DFT results

rhombohedral KNO3 (potassium nitrate) in R32, No. 155 was studied in DFT (PBEsol), where its lowest optical phonon at the zone centre (negative if imaginary) equals -50.13 cm⁻¹.
Within DFT (PBEsol), hexagonal CuZrGe in P-62m, No. 189 is found to have an elastic constant C33 of 226.2 GPa, an elastic constant C44 of 113.2 GPa, a Poisson's ratio (Hill average) of 0.274, a longitudinal speed of sound in a polycrystal of 5.586 km/s, a transverse speed of sound in a polycrystal of 3.119 km/s and an elastic Debye temperature of 411.6 K.
ZnGaAlS2O2 in C2 (+2% biaxial strain in the (001) plane) was studied in DFT (r2SCAN), where its computed smallest direct gap equals 2.150 eV.
tetragonal Mo7Ta in I4/mmm, No. 139 was studied in hybrid DFT (HSE06) (remark: doubtful: it includes the strain energy of another functional's geometry), where its formation energy equals -0.06 eV per atom.
Within DFT (r2SCAN), orthorhombic WVNbSi6 in Fmm2, No. 42 is found to have an electron-phonon coupling constant λ of 0.235 and an electrons' mean free path at 300 K of 11.90 nm.
Sr2Ta2O7 in Cmcm (at 20 GPa) was studied in DFT (PBEsol), where its computed band gap equals 2.60 eV. Experimentally, Sr2Ta2O7 (Cmcm) at ambient pressure has a band gap of 4.6 eV.
tetragonal NbTi2Sb in P4/mmm, No. 123 was studied in DFT (LDA), where its density of states within about 0.2 eV of the Fermi level equals 0.778 states/eV per atom and its mean Fermi velocity equals 3.248 10⁵ m/s.
hexagonal RuMgAs in P-62m, No. 189 was studied in hybrid DFT (HSE06), where its computed band gap equals 0.00 eV.